BaY2O2 (I4/mmm, tetragonal) by SevenNet-0 (machine-learned potential) (remark: doubtful: it relaxed to a cell whose proportions differ from the given one's by over 8%) → bulk modulus B_0 41 GPa
MnFe2Co3 (Cmmm, orthorhombic), (010) surface, 8.0 Å thick film by GGA-PBEsol → net magnetic moment μ 2.16 Bohr magnetons per atom
LaCuOTe (P4/nmm, tetragonal), As substitutional on Te, 1-in-8 replacement by GGA-PBEsol → calculated largest E_g near the Fermi energy 0.964 eV, calculated energy separation between the highest filled and lowest empty states 0.000 eV [experiment: undoped LaCuOTe (P4/nmm): band gap 2.4 eV (powder, optical measurement)]
Sc4FeZn3 (P4/mmm) by HSE → calculated energy gap 0.00 eV
WMo2AlN4 (P3m1, trigonal), (11-20) surface, 5.9 Å thick film by r²SCAN → surface energy γ 1.36 J/m^2
YZr2N3 (P-3m1, trigonal), (11-20) surface, 9.8 Å thick film by r2SCAN+SOC → DOS within ~0.2 eV of E_F 0.329 states/eV per atom
Y4ScAs5 (I4/m) by GGA-PBEsol → DOS within ~0.4 eV of E_F 0.133 states/eV per atom
Ti6Ga2As (P-62m, hexagonal), (10-10) surface, 18.1 Å thick film by r²SCAN → work function Φ 4.10 eV
TaCo2Al (Fm-3m, cubic), Pd substitutional on Al, 1-in-8 replacement by PBEsol+DMFT → max. long-lived d moment (PM state) 0.493 Bohr magnetons, largest instantaneous d-shell moment m_inst 1.460 Bohr magnetons
LaIn, (110) slab, around 14 Å in thickness by GGA-PBEsol → DOS within ~0.2 eV of E_F 0.847 states/eV per atom
Ba2IrO4 (I4/mmm, tetragonal), Rb substitutional on Ba, 1-in-10 replacement by r²SCAN → DOS within ~0.4 eV of E_F 0.488 states/eV per atom
AlAsS4 (I-4, tetragonal) by WC (remark: doubtful) → harmonic average of the effective mass of holes over crystal directions 1.330 m_e
Ca8As5S (I-4, tetragonal), neutral vacancy on the Ca sublattice (site 1 of 2), 28-atom simulation cell by r²SCAN → average outward relaxation of the first-neighbor shell around the defect -0.040 Å, maximum atomic displacement in the host lattice 1.131 Å
Pt2NiZn (I4/mmm, tetragonal) by GGA-PBEsol → polycrystalline longitudinal sound velocity 4.568 km s⁻¹, v_t (polycrystal) 2.244 km s⁻¹, elastic-constant Debye temperature T_D 315.8 K
HfRhPdSn (F-43m, cubic), (110) surface, 6.9 Å thick film by DFT-LDA (remark: doubtful: it includes the strain energy of another functional's geometry) → surface energy γ 1.69 J/m^2
Sn3GeSe4 (Pm, monoclinic) by vdW-DF-cx → calculated largest E_g near the Fermi energy 0.563 eV, calculated energy separation between the highest filled and lowest empty states 0.563 eV